First-principles data

We ran r2SCAN, against HSE06's band edges on an Oᵢ center in monoclinic lutetium tantalate (LuTaO₄) (P2/c, No. 13) and found that its position of the defect's donor level below E_CBM is 4.77 eV, its acceptor charge transition level referenced to the VBM is 2.59 eV and its distance of the deepest charge transition level from the closer band edge is 2.59 eV.
We ran r2SCAN meta-GGA on Mo24AgSi7 (Im-3) and found that its modulus of rigidity is 137 GPa and its Young's modulus is 350 GPa.
We ran RPBE on rhombohedral CuTl₂As(0001) surface (R3m, No. 160) (remark: on the second side of (0001), next to As, Cu and Tl) and found that its final-state energy E_FS for O₂ dissociation (adjacent fragments, RPBE) is -1.89 eV.
We ran r2SCAN meta-GGA on orthorhombic aluminum antimonate (AlSbO₄) (Pbcn, No. 60) and found that its net magnetization is 0.0 μB per atom.
When orthorhombic CuMg₂AlSe₄ (Pmn2₁, No. 31) (carriers: holes) is calculated with HSE06 hybrid DFT, the smallest principal hole effective mass (HSE06) is 1.27 m0, the largest eigenvalue of the HSE06 hole effective mass tensor is 2.14 m0, the assured valence-band density of states effective mass at the HSE06 level is 1.75 m0, the N_v*K* for holes (HSE06) is 1.0, the assured hole complexity factor calculated with the HSE06 hybrid functional is 1.0 and the smallest HSE06 direct gap between the top two valence bands near the band edge is 0.01 eV.
When the (0001) surface of Na2Mg5InSn2 (P63/mmc) is calculated with r2SCAN meta-GGA, the surface formation energy is 0.2 J m⁻².
We ran r2SCANh on trigonal FeGaTeO₆ (P3̄1c, No. 163) and found that its theoretical E_g (direct) is 3.08 eV, its ρ is 6.17 g/cc and its decomposition energy ΔE_d (compound minus competing phases) is 76 meV atom⁻¹.
Measurements on Mg2Ge (Fm-3m) find a density of 3.08 g/cm³ (antifluorite). When antifluorite magnesium germanide is calculated with r2SCAN meta-GGA, the ρ is 3.12 g/cc, the decomposition energy ΔE_d (compound minus competing phases) is -101 meV atom⁻¹ and the E_coh is 2.79 eV atom⁻¹.
As measured, GdRh (phase not stated) has a saturation moment per atom of 3.3 μB (4.2 K). When B2 GdRh is calculated with r2SCAN meta-GGA, the net magnetization is 3.5 μB per atom.
We ran PET-MAD, on structures that it relaxed and DFT didn't on the (101) surface of Sc2Pt3Si5 (Ibam) (remark: on (101), with the saddle 0.61 eV below the gas) and found that its dissociative adsorption barrier of gas-phase H₂S (MLIP, on MLIP-relaxed structures) is 0.00 eV.
We ran an estimate of Eu²⁺'s light (r2SCAN+U ΔSCF and a learned potential's force constants, scaled to measurement) on rhombohedral strontium orthoborate (Sr₃(BO₃)₂) (R3̄c, No. 167) and found that its estimated photon energy of the 5d–4f luminescence of divalent europium is 2.16 eV.
We ran r2SCAN meta-GGA on orthorhombic TiTa₃Si₂(100) surface (Fmm2, No. 42) and found that its work function φ is 4.6 eV.
When a Fe_Al center in orthorhombic Al₂HfO₅ (Cmcm, No. 63) is calculated with the study of a defect (r2SCAN, against HSE06's band edges), the ΔE_f of the defect at midgap under optimal growth conditions for its formation is 0.22 eV.
When rhombohedral Mg₂InCr₃S₈ (R3̄m, No. 166) is calculated with r2SCAN meta-GGA, the net magnetization is 0.0 μB per atom.
When orthorhombic CaLaGa₃OS₆ (Cmm2, No. 35) is calculated with r2SCAN meta-GGA, the average volume per atom is 22 Å³/atom.
We ran r2SCAN meta-GGA on the (01-15) surface of Sr3Sb2O8 (R-3m) (remark: perhaps lowered by a distortion) and found that its surface formation energy is 0.7 J m⁻².
We ran r2SCAN+rVV10 on monoclinic Cd₂Ge₂As₃P(101) surface (C2, No. 5) and found that its IP is 5.2 eV.
When the (100) surface of MnFeSi2 (P21) is calculated with r2SCAN meta-GGA, the work function φ is 4.5 eV.
When the (001) surface of PrNb2Ir2 (I4/mmm) is calculated with DFT (PBEsol), the surface formation energy is 1.8 J m⁻².
We ran r2SCAN meta-GGA on cubic MgZr₃Tc₂ (Fd3̄m, No. 227) and found that its heat of formation is -0.1 eV atom⁻¹.
When orthorhombic SrNb₂O₄ (Pbcm, No. 57) is calculated with HSE06 hybrid DFT, the theoretical E_g is 1.9 eV.
When orthorhombic Ti₆VIr₅ (Cmmm, No. 65) is calculated with r2SCAN meta-GGA, the average volume per atom is 15 Å³/atom.
When orthorhombic SrPdCd₄ (Cmcm, No. 63) is calculated with r2SCAN meta-GGA, the net magnetization is 0.0 μB per atom.
When the (001) surface of SrSmAlO4 (I4mm) is calculated with r2SCAN meta-GGA (remark: may be polar), the surface formation energy is 1.2 J m⁻².
When rhombohedral Bi₂GeSe₄ (R3̄m, No. 166) is calculated with the study of doping limits (r2SCAN+rVV10, against HSE06's band edges), the depth of the n-type pinning level below the bottom of the conduction band is 0.37 eV and the p-type doping limit relative to the valence band maximum is 0.52 eV.
We ran r2SCAN meta-GGA on tetragonal Zr₅RuSb₂ (I4/mcm, No. 140) and found that its ρ is 7.66 g/cc, its decomposition energy ΔE_d (compound minus competing phases) is 74 meV atom⁻¹, its E_coh is 5.64 eV atom⁻¹ and its density of states at the Fermi energy is 0.96 per eV per atom.
When CeAsO3 (P21/c) is calculated with HSE06 hybrid DFT, the theoretical E_g (direct) is 3.67 eV.
As measured, Sn (Fd-3m) has a volume of 34.19 Å³/atom (diffraction). When alpha-tin is calculated with r2SCAN+rVV10, the average volume per atom is 35 Å³/atom.
When orthorhombic Sc₅Pd₂Ga₅(114) surface (Immm, No. 71) is calculated with DFT (PBEsol), the work function φ is 4.0 eV.
We ran r2SCAN meta-GGA on monoclinic Ba₆Sc₂Al₄O₁₅ (Cc, No. 9) and found that its heat of formation is -3.2 eV atom⁻¹.
When Zr36CrGe17N18 (P-6m2) is calculated with r2SCAN meta-GGA, the average volume per atom is 16 Å³/atom.
We ran the study of adsorption in HSE06 (starting from r2SCAN's structures) on the (100) surface of Ca3AlSb3 (Pnma) and found that its CO adsorption energy (HSE06) is -0.36 eV.